Simulation summary

LDA run on iron nickel boride Fe2NiB3 (R32), on the lattice of Fe2RuB3 finished: magnetization M = 0.17 μB/atom
PBEsol+SOC run on Co6N (P-31m), spins alternating (0001) planes finished: magnetization M = 0.00 μB/atom
PBEsol+SOC run on intermetallic Fe3Pt (P4/mmm) finished: magnetization M = 2.15 μB/atom [expt.: Fe0.75Pt0.25 (Pm-3m): saturation moment per atom 2.15 μB]
PBEsol+SOC run on intermetallic Co7Pt (Fm-3m) finished: magnetization M = 1.48 μB/atom